YInSe2 (R-3m); SOGGA (remark: without LO-TO splitting); ω$_{max}$(Γ): 205 cm⁻¹
SrBaSSe (R3m); PBEsol (remark: without LO-TO splitting); ω$_{max}$(Γ): 198 cm⁻¹
infinite-layer CaCuO$_{2}$; MACE-MPA-0 (machine-learned potential) (remark: without LO-TO splitting); ω$_{max}$(Γ): 565 cm⁻¹ [experiment: CaCuO2 (infinite-layer, P4/mmm): highest zone-centre phonon = 573 cm⁻¹ (film, 300 K, infrared reflectivity)]
Al3 Ga1 In3 P7 (R3m); PBEsol (remark: without LO-TO splitting); ω$_{max}$(Γ): 459 cm⁻¹
B1 Cu2 In1 Se4 (I-4); PBEsol (remark: without LO-TO splitting); ω$_{max}$(Γ): 528 cm⁻¹
Ga2 In2 Se3 Te1 (Cm), biaxial ε$_{∥}$ = +2%, (100) plane; r2SCAN+D3(BJ) (remark: without LO-TO splitting); ω$_{max}$(Γ): 277 cm⁻¹
Pb4 S1 Se2 Te1 (R3m), ε$_{biax}$ = +3% in the (11-20) plane, all other strains zero; GFN1-xTB (tight binding) (remark: without LO-TO splitting); ω$_{max}$(Γ): 257 cm⁻¹
Ti3TaIn2 (P4/mmm), at 7.5 GPa; MACE-MPA-0 (machine-learned potential) (remark: without LO-TO splitting); ω$_{max}$(Γ): 249 cm⁻¹